According to PBEsol, epsilon-Ti2N (space group P42/mnm) (+0.75% uniaxial strain along [110]) (remark: without LO-TO splitting) has a highest phonon wavenumber at q = 0 (without LO–TO splitting) of 657 cm⁻¹.
At the PET-MAD-S 1.6 (machine-learned potential) level, Zr3CuAl3Sn2 (space group P-62m) (remark: without LO-TO splitting) shows a highest phonon wavenumber at q = 0 (without LO–TO splitting) of 308 cm⁻¹.
At the r2SCAN level, BiSO (space group I4/mmm) (remark: without LO-TO splitting) shows a highest phonon wavenumber at q = 0 (without LO–TO splitting) of 517 cm⁻¹.
At the PBEsol level, BaMg3Se4 (space group P63/mmc) (remark: without LO-TO splitting) shows a highest phonon wavenumber at q = 0 (without LO–TO splitting) of 302 cm⁻¹.
According to MACE-MPA-0 (machine-learned potential), In4AlAs3Sb2 (space group R3m) (-0.75% biaxial strain in the (0001) plane) (remark: without LO-TO splitting) has a highest phonon wavenumber at q = 0 (without LO–TO splitting) of 277 cm⁻¹.
At the PBEsol level, LaAgZn2 (space group F-43m) (remark: without LO-TO splitting) shows a highest phonon wavenumber at q = 0 (without LO–TO splitting) of 158 cm⁻¹.
According to HSE06, Ga2AlNSb2 (space group Imm2) (remark: without LO-TO splitting) has a highest phonon wavenumber at q = 0 (without LO–TO splitting) of 558 cm⁻¹.
According to PBEsol, InAl2GaAs2Sb2 (space group Pm) (-1.5% biaxial strain in the (010) plane) (remark: without LO-TO splitting) has a highest phonon wavenumber at q = 0 (without LO–TO splitting) of 363 cm⁻¹.
According to PBEsol, Pb3Sn2SeTe4 (space group R-3m) (+1.6% biaxial strain in the (11-20) plane, other dimensions held) (remark: without LO-TO splitting) has a highest phonon wavenumber at q = 0 (without LO–TO splitting) of 130 cm⁻¹.
According to HSE06, BaPdBiO6 (space group P312) (remark: without LO-TO splitting) has a highest phonon wavenumber at q = 0 (without LO–TO splitting) of 657 cm⁻¹.
At the PBEsol level, Rb2BiSbO4 (space group C2) (+3% uniaxial strain along [100], other dimensions held) (remark: without LO-TO splitting) shows a highest phonon wavenumber at q = 0 (without LO–TO splitting) of 582 cm⁻¹.
According to r2SCAN, L21-TiNi2Al (remark: without LO-TO splitting) has a highest phonon wavenumber at q = 0 (without LO–TO splitting) of 331 cm⁻¹.
At the PBEsol level, CaTl2I4 (space group C2/m) (at 1 GPa) (remark: without LO-TO splitting) shows a highest phonon wavenumber at q = 0 (without LO–TO splitting) of 190 cm⁻¹.
At the PBEsol level, irarsite (IrAsS) (space group P213) (remark: without LO-TO splitting) shows a highest phonon wavenumber at q = 0 (without LO–TO splitting) of 390 cm⁻¹.
According to PET-MAD-S 1.6 (machine-learned potential), Ca3SiO (space group Imma) (-3.6% uniaxial strain along [010]) (remark: without LO-TO splitting) has a highest phonon wavenumber at q = 0 (without LO–TO splitting) of 460 cm⁻¹.
At the r2SCAN level, Fe2Rh (space group Fd-3m) (remark: doubtful; without LO-TO splitting) shows a highest phonon wavenumber at q = 0 (without LO–TO splitting) of 477 cm⁻¹.
At the PBEsol level, Ru2Al3 (space group I4/mmm) (-4.5% biaxial strain in the (110) plane) (remark: without LO-TO splitting) shows a highest phonon wavenumber at q = 0 (without LO–TO splitting) of 469 cm⁻¹.
According to LDA, MoSi2-type Cr2Al (remark: without LO-TO splitting) has a highest phonon wavenumber at q = 0 (without LO–TO splitting) of 406 cm⁻¹.
According to rigid-ion Morse (force field), Ti3SnO8 (space group P-43m) (remark: without LO-TO splitting) has a highest phonon wavenumber at q = 0 (without LO–TO splitting) of 953 cm⁻¹.
At the r2SCAN level, Sb3GaAlN5 (space group R3m) (remark: without LO-TO splitting) shows a highest phonon wavenumber at q = 0 (without LO–TO splitting) of 704 cm⁻¹.
According to PBEsol, InAlPAs (space group R3m) (+0.5% biaxial strain in the (0001) plane) (remark: without LO-TO splitting) has a highest phonon wavenumber at q = 0 (without LO–TO splitting) of 412 cm⁻¹.
At the PET-OMAD-S (machine-learned potential) level, SrIr2Si2 (space group I4/mmm) (remark: without LO-TO splitting) shows a highest phonon wavenumber at q = 0 (without LO–TO splitting) of 395 cm⁻¹.
According to PET-OMAD-S (machine-learned potential), WPd3 (space group I4/mmm) (-1% uniaxial strain along [110]) (remark: without LO-TO splitting) has a highest phonon wavenumber at q = 0 (without LO–TO splitting) of 227 cm⁻¹.
At the r2SCAN level, gahnite (ZnAl2O4) (-0.75% uniaxial strain along [110]) (remark: without LO-TO splitting) shows a highest phonon wavenumber at q = 0 (without LO–TO splitting) of 784 cm⁻¹. Experimentally, unstrained ZnAl2O4 (Fd-3m) has a highest zone-centre phonon of 758 cm⁻¹ (single crystal, Raman).